Cd3Ni3Te4 (Pm, #6)
functional: GGA-PBEsol
lattice parameter along the a axis: 6.383 Å
cell length b: 3.997 Å
unit-cell parameter c: 8.731 Å
theoretical density: 7.687 g/cm³
average nearest-neighbour interatomic distance: 2.575 Å
β (conventional cell): 96.88 °

Hf2ZrS5Se, sheet
functional: SCAN
E_vac − E_CBM: 5.1 eV

HfNiGe2 (Pmmn)
functional: GGA-PBE
volume: 16 A^3/atom

Pb3Si3Sn2 (P3m1, #156)
functional: RPBE
remark: doubtful
density of states N(E) averaged over approximately E_F ± 0.2 eV: 0.325 states/eV per atom

GeSb2S2Te2 (R3m), +3% biaxial strain in the (0001) plane, other dimensions held
functional: LDA
remark: doubtful
CBM effective mass: 0.33 m₀

HfO8Si2Zr (I-4m2, #119)
functional: WC
remark: doubtful: it includes the strain energy of another functional's geometry
ΔH_f: -3.3 eV per atom

CFKO3Sr (P-6m2, #187), uniaxial strain ε = +4.5% along [0001]
functional: GW (G0W0 from PBE)
calculated lowest direct bandgap: 6.664 eV
measured: unstrained CFKO3Sr (P-6m2): optical gap 6.36 eV (single crystal, UV transmission cut-off wavelength)

3R-MoTe2 (R3m, #160)
functional: rev-vdW-DF2
volume: 25 A^3/atom
measured: MoTe2 (P63/mmc): volume 24.96 Å³/atom (diffraction)

NbPt3S6Se2 (P2/m, #10), -3% isotropic strain within the (100) plane
functional: optB88-vdW
calculated band gap E_g: 0.0 eV

Pb2TiSiO6 (Fm-3m)
functional: HSE06
calculated band gap E_g: 2.8 eV

S4TiZr (P4/nbm, #125), starting from the P4/nbm structure
functional: GFN1-xTB (tight binding)
volume: 19 A^3/atom

HfO8TiZr2 (Cm, #8), uniaxial strain ε = +1.5% along [100]
functional: PET-OMat-S+D3(BJ) (machine-learned potential)
volume: 14 A^3/atom

CdPbSSe (P63mc, #186), uniaxial strain ε = -1.5% along [0001]
functional: GGA-PBE
remark: doubtful
mean high-frequency relative permittivity: 8.387
directionally averaged long-wavelength refractive index: 2.896

GePd2Si (Pmn21, #31), uniaxial strain ε = +0.75% along [001]
functional: GGA-PBE
density of states N(E) averaged over approximately E_F ± 0.2 eV: 0.275 states/eV per atom
E_strain: 0.259 meV atom⁻¹
uniaxial tensile stress (negative in compression): 0.763 GPa

B2Er2Fe (P42/mnm, #136)
functional: GGA-PBE
lattice parameter along the a axis: 5.645 Å
unit-cell parameter c: 9.915 Å

cubic antiperovskite CFe3Zn, +0.8% isotropic strain within the (001) plane
functional: LDA
net magnetic moment μ: 0.8 μB per atom